HgWO4 in C2/c / r²SCAN+U / heat of formation: -1.65 eV atom⁻¹ [experiment: formation enthalpy -937 kJ/mol (298 K)]
Ti4SiC2 in P63/mmc / DFT-r2SCAN / heat of formation: -0.80 eV atom⁻¹
RbKSiO3 in C2/m, monoclinic / DFT-r2SCAN / heat of formation: -2.50 eV atom⁻¹
Au in Fm-3m / DFT-r2SCAN / heat of formation: 0.00 eV atom⁻¹
Fe2TeO6 in P42/mnm / r²SCAN+U / heat of formation: -1.51 eV atom⁻¹
L12 Ni3Ge / DFT-r2SCAN / heat of formation: -0.24 eV atom⁻¹ [experiment: formation enthalpy -117 kJ/mol, or -0.303 eV/atom]
Sc3CoP2 in Pnma, orthorhombic / DFT-r2SCAN / heat of formation: -1.23 eV atom⁻¹
Mn2Ir in Cmcm, orthorhombic / DFT-r2SCAN / heat of formation: -0.41 eV atom⁻¹
SrMnF5 in C2/c / r²SCAN+U / heat of formation: -3.42 eV atom⁻¹
PN5S3F2 in R3m, rhombohedral / r²SCAN+rVV10 / heat of formation: -0.22 eV atom⁻¹
Ca3Mn3N5 in P-1, triclinic / DFT-r2SCAN / heat of formation: -0.86 eV atom⁻¹
Na2B2Se7 in C2/c / DFT-r2SCAN / heat of formation: -0.51 eV atom⁻¹
hexalithium disilicate in P-421m, tetragonal / DFT-HSE06 / heat of formation: -2.51 eV atom⁻¹
CaFe2O4-type monocalcium gallate / DFT-r2SCAN / heat of formation: -2.45 eV atom⁻¹
Li2Fe5Si5O16 in P1, triclinic / r²SCAN+U / heat of formation: -2.43 eV atom⁻¹
Fe3Pd4 in I4/mmm / DFT-r2SCAN / heat of formation: -0.13 eV atom⁻¹
Mo4N3 in P63/mmc, hexagonal / DFT-r2SCAN / heat of formation: -0.43 eV atom⁻¹
LiAsSe2 in Cc / r²SCAN+rVV10 / heat of formation: -0.64 eV atom⁻¹
Pt3Pb2Se2 in R-3m, rhombohedral / r²SCAN+rVV10 / heat of formation: -0.33 eV atom⁻¹
La6WO12 in R-3, rhombohedral / DFT-HSE06 / heat of formation: -3.33 eV atom⁻¹ [experiment: La6WO12 (phase not stated): formation enthalpy -6412 kJ/mol]
B20 chromium monogermanide / DFT-PBEsol / heat of formation: -0.05 eV atom⁻¹
α-beryllium dihydride in Ibam, orthorhombic / DFT-r2SCAN / heat of formation: -0.09 eV atom⁻¹ [experiment: BeH2 (phase not stated): formation enthalpy -0.0665 eV/atom (298.15 K)]
2H delafossite copper(I) chromite / r²SCAN+U+rVV10 / heat of formation: -1.76 eV atom⁻¹ [experiment: CuCrO2 (delafossite 3R, R-3m): formation enthalpy -670.8 kJ/mol (powder, 298 K, third-law analysis of literature emf data with measured heat capacity)]
Ba3Ti4O9 in R-3m, rhombohedral / DFT-HSE06 / heat of formation: -2.98 eV atom⁻¹
chalcopyrite ZGP / DFT-r2SCAN / heat of formation: -0.29 eV atom⁻¹ [experiment: formation enthalpy -96.7 kJ/mol]
Be2TeSe in I-42d / r²SCAN+rVV10 / heat of formation: -0.68 eV atom⁻¹
AlSiTe3 in P-31m, trigonal / r²SCAN+rVV10 / heat of formation: -0.33 eV atom⁻¹
Fe2GaSi in P4/mmm, tetragonal / DFT-r2SCAN / heat of formation: -0.06 eV atom⁻¹
Zr3Tc2Zn in P-3m1 / DFT-r2SCAN / heat of formation: -0.42 eV atom⁻¹
Cd2MnI6 in P-31m, trigonal / r²SCAN+U+rVV10 / heat of formation: -0.75 eV atom⁻¹
Ti2Mn3Si in P63/mmc, hexagonal / DFT-r2SCAN / heat of formation: -0.38 eV atom⁻¹
CsGdS4 in P4/nbm / DFT-HSE06 / heat of formation: -1.34 eV atom⁻¹